Q: What does MEAM (force field) give for Al₃Pt₂ (space group P3̄m1) (+2.4% axial strain along [0001] at fixed cross-section) (remark: without LO-TO splitting)?
A: The top zone-centre optical mode is 403 cm⁻¹.

Task: estimate the PET-OMat-S+D3(BJ) (machine-learned potential) result for C₁₀H₈Br₂Fe (space group P2₁) (P = 1 GPa).
Answer: average volume per atom 10.5 A^3/atom
Experimentally, C10H8Br2Fe (P21) at ambient pressure has a volume of 11.53 Å³/atom (100 K, diffraction).

Q: What does MS-B86bl give for Pb2VMo2Se10 (space group P-3m1)?
A: The density of states within about 0.4 eV of the Fermi energy is 0.676 states/eV per atom, the spin polarization near the Fermi level is 15.19 % and the largest local spin magnetic moment μ_spin is 1.525 Bohr magnetons.

Task: estimate the vdW-DF-cx result for La2Pd2Au3 (space group C2/m) (+1.5% biaxial strain in the (010) plane, other dimensions held).
Answer: density of states within about 0.2 eV of the Fermi energy 0.452 states/eV per atom

Task: estimate the rev-vdW-DF2 result for AgI₄ (space group C2/m) (remark: doubtful: the average over energy may be far from the value at the Fermi level itself, and can even change the other way).
Answer: density of states within about 0.2 eV of the Fermi energy 0.581 states/eV per atom

Q: What does DFT-PBEsol give for Fe6CoSi (space group P4/mmm) (+1% biaxial strain in the (110) plane)?
A: The density of states within about 0.2 eV of the Fermi energy is 0.746 states/eV per atom, the spin polarization near the Fermi level is -13.08 %, the largest local spin magnetic moment μ_spin is 2.384 Bohr magnetons, the energy relative to the unstrained structure is 1.569 meV per atom and the average in-plane normal stress (+ tensile, − compressive) is 2.175 GPa.

Q: What does DFT-PBEsol give for NiLiBaF₆ (space group C2)?
A: The magnetic moment is 0.11 μB/atom.

Q: What does MACE-MPA-0 (machine-learned potential) give for CdMg₃CsAs₃ (space group Pmm2)?
A: The bulk modulus B is 23 GPa.